DFT results

formula	space group	case	method	mean atomic volume [A^3/atom]	measured
intermetallic TiMo	P4/nmm, tetragonal	-	PET-OMat-S (machine-learned potential)	16.3	-
In2AlP3	Cm	-	PBEsol	23.6	-
InBNSb	P3m1, trigonal	-	r2SCAN+rVV10	17.5	-
cesium zinc phosphide CsZnP	P6̄m2, hexagonal	-	PBEsol	27.3	-
cesium sodium oxide CsNaO₂	C2/c, monoclinic	-	HSE06	21.1	-
Y₃Sc₃B₂N₈	R3m, rhombohedral	-	r²SCAN	11.1	-
iron nickel silicide Fe₂Ni₉Si	P4/mmm, tetragonal	-	MACE-MPA-0 (machine-learned potential)	11.0	-
IrPd7	Fm-3m	-	mBEEF	14.5	-
niobium arsenide NbAs₂	C2/m, monoclinic	C2/m before relaxation	PBEsol	17.7	volume 18.01 Å³/atom (295 K, diffraction)
iron boride Fe₃B	Pnma, orthorhombic	-	PBEsol	9.2	-
intermetallic SmAg₂Zn	C2/c, monoclinic	-	r²SCAN	21.4	-
manganese nitride Mn₂N	Pbcn, orthorhombic	magnetic moments reversed on every other (100) plane	PBEsol	8.8	-
intermetallic Zr₄MoGa₃	I4/mcm, tetragonal	-	HSE12s	18.7	-
sodium lanthanum yttrium selenide Na₂LaYSe₄	P2/m, monoclinic	-	r²SCAN	27.0	-
intermetallic Co₄PtRh₃	R3m, rhombohedral	-	PBEsol	12.4	-
CTe₂	Pnma, orthorhombic	-	HSE06+D3	38.1	-